- cubic strontium fluoride (Fm-3m), +2% (110) biaxial strain, out-of-plane dimension fixed: PBEsol (remark: without LO-TO splitting) highest-frequency Γ mode without LO–TO splitting 272 cm⁻¹; vs experimental value: unstrained SrF2 (fluorite, Fm-3m): highest zone-centre phonon = 383 cm⁻¹ (300 K)
- NaCs2Br3 (P-3m1): PBEsol (remark: without LO-TO splitting) highest-frequency Γ mode without LO–TO splitting 141 cm⁻¹
- CuNaSe (P4/nmm), uniaxially strained by +2.4% along [110]: PBEsol (remark: without LO-TO splitting) highest-frequency Γ mode without LO–TO splitting 202 cm⁻¹
- AlSc3N4 (P-43m), uniaxially strained by -0.75% along [110]: PBEsol (remark: without LO-TO splitting) highest-frequency Γ mode without LO–TO splitting 631 cm⁻¹
- niobium phosphide (NbP) (I41md), (100) plane strained biaxially by +1.5%: PBE (remark: without LO-TO splitting) highest-frequency Γ mode without LO–TO splitting 377 cm⁻¹; vs experimental value: unstrained NbP (non-centrosymmetric body-centred tetragonal (NbAs type), I41md): highest zone-centre phonon = 389.2 cm⁻¹ (single crystal, 300 K, polarized micro-Raman)
- AlB2-type hafnium diboride, under 16 GPa pressure: PBE (remark: without LO-TO splitting) highest-frequency Γ mode without LO–TO splitting 868 cm⁻¹
- hafnium titanate (HfTiO4) (I-4m2), (001) plane strained biaxially by -2.4%: PBE (remark: without LO-TO splitting) highest-frequency Γ mode without LO–TO splitting 711 cm⁻¹
- Pb4S2SeTe (P3m1): LDA (remark: without LO-TO splitting) highest-frequency Γ mode without LO–TO splitting 229 cm⁻¹
- silver(I) sulfide (Ag2S) (Pn-3m): PBE+D3 (remark: without LO-TO splitting) highest-frequency Γ mode without LO–TO splitting 373 cm⁻¹
- ScAsO4 (I-4): PBE (remark: without LO-TO splitting) highest-frequency Γ mode without LO–TO splitting 927 cm⁻¹
- Pd2FeMn (Pmmm): MACE-MPA-0 (machine-learned potential) (remark: not the ground state; without LO-TO splitting) highest-frequency Γ mode without LO–TO splitting 218 cm⁻¹
- AlGa2AsSb2 (P3m1): r2SCAN (remark: without LO-TO splitting) highest-frequency Γ mode without LO–TO splitting 357 cm⁻¹
- Ru3VNb2Si3 (Amm2): SevenNet-0 (machine-learned potential) (remark: without LO-TO splitting) highest-frequency Γ mode without LO–TO splitting 438 cm⁻¹
- Nb3TaP4 (Pmm2): PET-MAD-S 1.6 (machine-learned potential) (remark: without LO-TO splitting) highest-frequency Γ mode without LO–TO splitting 362 cm⁻¹
- chalcopyrite lithium indium sulfide (I-42d): PBE (remark: without LO-TO splitting) highest-frequency Γ mode without LO–TO splitting 358 cm⁻¹; vs experimental value: LiInS2 (Pna21): highest zone-centre phonon = 400 cm⁻¹ (at room temperature, by infrared reflectivity, on a single crystal)
- HfZn2SiO6 (R3): MACE-MPA-0 (machine-learned potential) (remark: without LO-TO splitting) highest-frequency Γ mode without LO–TO splitting 759 cm⁻¹
- Al4Sb3As (P-43m): LDA (remark: without LO-TO splitting) highest-frequency Γ mode without LO–TO splitting 360 cm⁻¹
- Ba2CsPI2 (P-6m2), +1.12% shear deformation between [0001] and [11-20]: LDA (remark: without LO-TO splitting) highest-frequency Γ mode without LO–TO splitting 228 cm⁻¹
- Heusler NaLi2Sb: SCAN (remark: doubtful; without LO-TO splitting) highest-frequency Γ mode without LO–TO splitting 307 cm⁻¹
- Zn2CuNi (Pmmm): vdW-DF-cx (remark: without LO-TO splitting) highest-frequency Γ mode without LO–TO splitting 261 cm⁻¹
- Sc3BiO6 (R3): SevenNet-0+D3(BJ) (machine-learned potential) (remark: without LO-TO splitting) highest-frequency Γ mode without LO–TO splitting 627 cm⁻¹
- Nb4W3 (R-3m): PET-OMat-S (machine-learned potential) (remark: without LO-TO splitting) highest-frequency Γ mode without LO–TO splitting 216 cm⁻¹
- CrHfEuKO6 (F-43m): PET-OMat-S (machine-learned potential) (remark: without LO-TO splitting) highest-frequency Γ mode without LO–TO splitting 787 cm⁻¹
- Ag2Cu3NiSn2 (R3m): MACE-MPA-0 (machine-learned potential) (remark: without LO-TO splitting) highest-frequency Γ mode without LO–TO splitting 181 cm⁻¹